crystal  space group  case  experiment  method  remark  result
Al2CO  P-4m2  -  -  LDA  -  formation energy from the elements -1.43 eV per atom
Ba2HFBr2  P-4m2  -  -  HSE  -  calculated minimum direct energy gap 4.925 eV; hole conductivity effective mass (directional harmonic mean) 1.716 mₑ
AlLa2Ge  Amm2  -  -  HSE  -  lowest zone-centre optic mode frequency (negative when imaginary) 95.01 cm-1
SnSi5  Imm2  -  -  HSE  -  calculated band-gap energy 0.86 eV
Cu2NiPt  I-4m2  -  -  r2SCAN+rVV10  doubtful  Fermi-surface average of vF 2.039 10⁵ m/s
NbWS4  P2/m  -  -  r2SCAN+rVV10  -  formation energy from the elements -0.96 eV per atom
Mo2W  Cmmm  -  -  GGA-PBEsol  -  EPC constant λ 0.371; mean free path le of conduction electrons at 300 K 13.25 nm
LaSeF  P-6m2  -  LaSeF (P4/nmm): band gap = 2.3 eV (powder, diffuse reflectance)  vdW-DF2  -  calculated band-gap energy 1.52 eV
NbZrAs  I4/mmm  ε_biax = -1.6% in the (001) plane  -  PBEsol+DMFT  -  calculated band-gap energy 0.00 eV
ordered Hf3Te0.5Se1.5  Amm2  ε_biax = +1.5% in the (001) plane  -  HSE06+D3(BJ)  -  calculated band-gap energy 0.00 eV
SnGeSi4  I-4m2  -  -  PET-OMat-S (machine-learned potential)  -  C44 56.10 GPa; νH 0.232; empirically estimated Vickers hardness 6.881 GPa; vL (polycrystal) 6.003 km s⁻¹; polycrystalline transverse sound velocity 3.545 km s⁻¹; Debye temperature from elastic constants 410.1 K
NaH2N  P21/m  -  NaH2N (Fddd): volume = 11.79 Å³/atom (diffraction)  r²SCAN  -  mean atomic volume 9.4 A^3/atom